Calculations on SmCuS₂ (P3m1) with HSE06 hybrid DFT yield a mean atomic volume of 21.5 A^3/atom. In the lab, SmCuS2 (P21/c) shows a volume of 19.28 Å³/atom (diffraction).
Calculations on CsGeTaS₅ (P1̄) with r²SCAN+rVV10 yield a mean atomic volume of 25.9 A^3/atom.
With r2SCAN meta-GGA, we obtain for Cd₃₁RuSe₃₂ (P1) a mean atomic volume of 22.9 A^3/atom.
With r2SCAN meta-GGA, we obtain for La₃₁Cr (Pm3̄m) a mean atomic volume of 37.3 A^3/atom.
With r²SCAN+rVV10, we obtain for scheelite-type BaWO₄ a mean atomic volume of 16.6 A^3/atom.
With r2SCAN meta-GGA, we obtain for Ag₉Ge₂O₈(NO₃) (P1) a mean atomic volume of 14.4 A^3/atom.
Calculations on LiCrTi₂N₄ (Imma) with r2SCAN meta-GGA yield a mean atomic volume of 9.1 A^3/atom.
Calculations on CaMgGeO₄ olivine with HSE06 hybrid DFT yield a mean atomic volume of 12.8 A^3/atom.
Calculations on Ni2TiIn (Fm-3m) with DFT (PBEsol) yield a mean atomic volume of 13.8 A^3/atom.
With r2SCAN meta-GGA, we obtain for Pb2SiSe4 (P21/c) a mean atomic volume of 29.9 A^3/atom. When it is measured, the volume is 27.97 Å³/atom (diffraction).
Calculations on Bi₃AsS₃ (P2₁/m) with r2SCAN meta-GGA yield a mean atomic volume of 28.1 A^3/atom.
Calculations on PtGeTe (P2₁3) with r2SCAN meta-GGA yield a mean atomic volume of 20.8 A^3/atom.
With r²SCAN+rVV10, we obtain for Ca₂RhZn₃ (R3̄m) a mean atomic volume of 18.3 A^3/atom.
Calculations on Y₂HfN₃ (Immm) with r2SCAN meta-GGA yield a mean atomic volume of 13.4 A^3/atom.
With r2SCAN meta-GGA, we obtain for Gd24ScGa7O48 (Cm) a mean atomic volume of 13.9 A^3/atom.
Calculations on Sn₃Sb₄ (R3̄m) with r²SCAN+rVV10 yield a mean atomic volume of 29.2 A^3/atom.